Computed values

## Fe2Co (P-3m1), (10-10) slab, 13.7 Å thick film
DFT (r2SCAN) results
surface energy σ: 2.90 J/m2

## Cd3Zn2SeTe4 (Imm2), (010) slab, 6.6 Å thick film
DFT (r2SCAN) results
electron affinity χ: 3.79 eV

## NbW2MoS8 (Pmm2), neutral antisite S on the W sublattice (S_{W}) (site 1 of 2), 24-atom host supercell
DFT (LDA) results
electronic density of states near the Fermi level (within about 0.4 eV): 0.404 states/eV per atom

## Pb5Sn3SSe7 (Pm), neutral Sn self-interstitial (Sn_{i}), 32-atom simulation cell, with respect to the elemental phases
r2SCAN+SOC results
remark: doubtful: it includes the strain energy of another functional's geometry
ΔEf: 2.11 eV

## Ca3MnN3 (Cmcm), neutral N monovacancy (V_{N}) (6-fold site), 56-atom host supercell
HISS results
computed widest band gap in the vicinity of the Fermi level: 0.605 eV
computed gap between the highest occupied and lowest unoccupied levels: 0.605 eV
largest on-site spin moment: 3.023 Bohr magnetons

## Sc2IrNi2Pt (C2/m)
DFT (LDA) results
remark: doubtful: the cell and its end members may not have kept one structure
excess enthalpy over a mechanical mixture of R-3m Sc2IrNi3 and R-3m Sc2IrPt3: -51.19 meV per atom

## In2Ga2PAs3 (P-4m2)
MGGAC results
computed widest band gap in the vicinity of the Fermi level: 1.492 eV
computed gap between the highest occupied and lowest unoccupied levels: 1.492 eV

## MgSeO4 (I-4), (100) slab, 8.1 Å thick film
DFT (LDA) results
surface energy σ: 0.33 J/m2

## LiNbO3-type LiTaO3, Sc replacing Li (Sc_{Li}), substitution level 1/8
PET-OMat-S (machine-learned potential) results
ΔE_sub: -0.47 eV

## V6MoAl (Pm-3)
r2SCAN+SOC results
electronic density of states near the Fermi level (within about 0.4 eV): 1.002 states/eV per atom

## Cs4RhO4 (C2/m), (010) slab, 9.9 Å thick film
DFT (r2SCAN) results
largest on-site spin moment: 1.452 Bohr magnetons

## NpNi2Ge2 (I4/mmm), (100) slab, 8.0 Å thick film
DFT (r2SCAN) results
remark: not the ground state
electronic density of states near the Fermi level (within about 0.2 eV): 0.694 states/eV per atom
spin polarization ratio near the Fermi energy: 26.47 %
largest on-site spin moment: 3.996 Bohr magnetons

## VFeMnGeN (Fmmm)
SevenNet-0 (machine-learned potential) results
highest zone-center phonon frequency of the computed cell: 491.4 cm-1

## KNiRhCl6 (P312), neutral interstitial Kr (Kr_{i}), 27-atom host supercell
DD-r2SCANH results
computed widest band gap in the vicinity of the Fermi level: 4.439 eV
computed gap between the highest occupied and lowest unoccupied levels: 4.439 eV
total spin magnetic moment of the cell: 6 Bohr magnetons
largest on-site spin moment: 1.723 Bohr magnetons

## Zr5In (Cmmm), (010) slab, 13.6 Å thick film
DFT (LDA) results
work function Φ: 4.25 eV

## TaRh2Al (I4/mmm), (100) slab, 8.1 Å thick film
mBEEF results
work function Φ: 4.71 eV

## SrAg5Se4 (Immm), neutral Ag vacancy (4-fold site), 30-atom cell
DFT (PBEsol) results
average displacement of first-nearest-neighbor atoms away from the defect site: 0.046 Å
maximum atomic displacement in the host lattice: 0.070 Å

## MgCuPI (Pmm2), Te replacing P (Te_{P}), doped with 25% tellurium
r2SCAN+D3(BJ) results
electronic density of states near the Fermi level (within about 0.4 eV): 0.331 states/eV per atom

## TiSb (P2_13)
MS-PBEl results
remark: doubtful: it includes the strain energy of another functional's geometry
heat of formation: -0.56 eV per atom
experiment: TiSb (P63/mmc): formation enthalpy -126.6 kJ/mol, or -0.6561 eV/atom (powder, 298 K, high-temperature direct synthesis calorimetry)

## HfZr4NbN6 (P3m1), S replacing N (S_{N}) (site 5 of 6), substitution level 1/18
DFT (PBEsol) results
ΔE_sub: 1.97 eV

## MnFe2Si (Fm-3m)
DFT (PBEsol) results
electronic density of states near the Fermi level (within about 0.4 eV): 0.817 states/eV per atom
spin polarization ratio near the Fermi energy: 84.45 %
Hill-averaged shear modulus GH: 75.40 GPa
VRH-averaged elastic modulus E: 206.6 GPa
C11: 284.5 GPa
C12: 254.7 GPa

## HfZrNbS6 (P312)
rVV10 results
remark: without LO-TO splitting
highest-frequency Γ mode without LO–TO splitting: 330 cm-1

## ScHfN (P3m1), (11-20) slab, 6.4 Å thick film
DFT (PBEsol) results
surface energy σ: 2.05 J/m2

## Co4PtNi (P6/mmm), (11-20) slab, 8.0 Å thick film
DFT (r2SCAN) results
magnetic moment per atom: 1.51 μB per atom